tetragonal MgHgSi<sub>2</sub>As<sub>4</sub> (I-4, no. 82), in the MgHgSi<sub>2</sub>P<sub>4</sub> lattice by MN15-L → theoretical bandgap 1.62 eV
rhombohedral CsKBrI (R3m, no. 160), +1% strain applied along the [0001] axis by PBEsol → theoretical bandgap 3.79 eV
monoclinic YScIn<sub>2</sub>N<sub>4</sub> (Cm, no. 8) by mBJ → theoretical bandgap 2.15 eV
tetragonal TiWRu<sub>4</sub>Al<sub>2</sub> (P4/mmm, no. 123) by PBEsol → theoretical bandgap 0.00 eV
NbSn2S2Se4 (P3m1) by PBEsol+DMFT → theoretical bandgap 0.00 eV
cubic Zr<sub>3</sub>NbN<sub>4</sub> (Pm-3m, no. 221), in the Ti<sub>3</sub>NbN<sub>4</sub> lattice by r2SCAN → theoretical bandgap 0.00 eV
Sr2AuP (R3m), on the lattice of Ba2AuP by Hartree-Fock → theoretical bandgap 5.38 eV
RuAl2 (I4/mmm) by HSE06 (remark: doubtful) → theoretical bandgap 0.49 eV [observed: RuAl2 (Fddd): band gap = 0.3 eV (polycrystal, 95% dense, Arrhenius fit of resistivity above 500 K)]
rhombohedral CaCO<sub>3</sub> (R32, no. 155) by WC → theoretical bandgap 5.05 eV
cubic Cd<sub>3</sub>HgSe<sub>4</sub> (P-43m, no. 215) by HSE06 → theoretical bandgap 1.08 eV
cubic In<sub>4</sub>LaY (F-43m, no. 216) by HSE06 → theoretical bandgap 0.00 eV
AgSbSe2 (Pnma) by DD-r2SCANH → theoretical bandgap 1.43 eV [observed: AgSbSe2 (Fm-3m): band gap = 0.58 eV (298 K)]
Hg4SSeTe2 (Amm2) by r2SCAN50 → theoretical bandgap 2.12 eV
LaCuSnS3 (Ama2), on the lattice of YCuSnS3 by r2SCANh+SOC (remark: doubtful: a control may not isolate what it is meant to, or may not be quite as described) → theoretical bandgap 1.85 eV
SbAsS2F2 (Pmn21) by SCAN+rVV10 → theoretical bandgap 1.40 eV
tetragonal Co<sub>4</sub>Ni<sub>2</sub>Al<sub>5</sub>In (I4/mmm, no. 139) by PBEsol → theoretical bandgap 0.00 eV
monoclinic Pb<sub>3</sub>HgSTe<sub>3</sub> (Pm, no. 6) by DD-r2SCANH+SOC → theoretical bandgap 1.04 eV
tetragonal Mg<sub>2</sub>Zn<sub>3</sub>O<sub>5</sub> (I-4m2, no. 119), biaxially strained by -3% in the (001) plane by OFR2 → theoretical bandgap 1.34 eV [observed: Zn0.6Mg0.4O (alloy, wurtzite, P63mc): optical gap = 4.35 eV (film, 298 K, direct-gap plot, excitonic edge, barrier layer, optical transmittance)]
trigonal SnSe (P3m1, no. 156), biaxially strained by -1.2% in the (0001) plane by HSE06 (remark: doubtful) → theoretical bandgap 0.55 eV [observed: unstrained SnSe (orthorhombic distorted rocksalt): band gap = 0.9 eV]
tetragonal TiZnIn<sub>2</sub> (P4/mmm, no. 123) by HISS → theoretical bandgap 0.00 eV
L12 Au<sub>3</sub>Cu, [110]–[001] shear strain: +3.6% by HISS → theoretical bandgap 0.00 eV [observed: unstrained Au3Cu (ordered L1_2, Pm-3m): band gap = 0 eV (metallic, no gap)]
rhombohedral BN (R3m, no. 160) by HSE06 → theoretical bandgap 6.58 eV [observed: BN (phase not stated): band gap = 6.0 eV (indirect)]
rhombohedral Ce<sub>2</sub>Rh (R-3m, no. 166) by HSE06 → theoretical bandgap 0.00 eV
monoclinic Ta<sub>4</sub>CO (C2/m, no. 12), in the Ta<sub>4</sub>CN lattice by r2SCAN → theoretical bandgap 0.00 eV
tetragonal V<sub>4</sub>C (I4<sub>1</sub>/amd, no. 141) by LAK → theoretical bandgap 0.00 eV
rhombohedral WVTe<sub>4</sub> (R3m, no. 160), in the WMoTe<sub>4</sub> lattice by HSEsol → theoretical bandgap 0.53 eV
tetragonal LaCuGa<sub>2</sub>Al<sub>4</sub> (P4/mmm, no. 123) by HSE06 → theoretical bandgap 0.00 eV
trigonal Pd<sub>9</sub>InSn<sub>2</sub> (P-3m1, no. 164) by PBEsol → theoretical bandgap 0.00 eV
tetragonal SiC (P4<sub>2</sub>/mnm, no. 136) by AM05 → theoretical bandgap 1.94 eV [observed: SiC (6H, P63mc): band gap = 3.03 eV (300 K)]
monoclinic RbC<sub>2</sub>O<sub>2</sub> (C2/m, no. 12), in the CsC<sub>2</sub>O<sub>2</sub> lattice by LDA → theoretical bandgap 2.52 eV
tetragonal Sn<sub>2</sub>Hg<sub>2</sub>ZnS<sub>5</sub> (I-4m2, no. 119) by HSE06 → theoretical bandgap 0.63 eV
rhombohedral Pb<sub>3</sub>GeSe<sub>4</sub> (R-3m, no. 166) by HSE06 → theoretical bandgap 0.45 eV